Sr₅Ga₂ (No. 15), (001) face, 12.1 Å thick film by LDA => work function 1.94 eV
TiNb₅Co₃Ni₃ (No. 44) by PET-OMat-S (machine-learned potential) => V/N 14.2 Å3/atom
ScFe₄P₂ (No. 136), (100) face, 10.2 Å thick film by r²SCAN => net magnetic moment μ 1.13 μB per atom
RhPt₂Zn (No. 166) by HISS => mean density of states in a window of roughly ±0.2 eV centred on EF 0.361 states/eV per atom, spin polarisation near the Fermi level -32.36 %, largest on-site spin moment 1.370 μB
ScAg5 (P4/mmm), Cd substituting for Ag (next to 10 Ag), 1 in 20 by r²SCAN => mean density of states in a window of roughly ±0.4 eV centred on EF 0.410 states/eV per atom
CuHgSI (No. 33) by r²SCAN => V/N 26.5 Å3/atom [observed: volume = 26.18 Å³/atom (diffraction)]
orthorhombic perovskite YGaO₃ by PET-OMAD-S (machine-learned potential) => V/N 10.9 Å3/atom
CaV2O6 (C2/m), Se substituting for O (site 1 of 3), 1 in 36 by HSE06 => energy of substitution 3.27 eV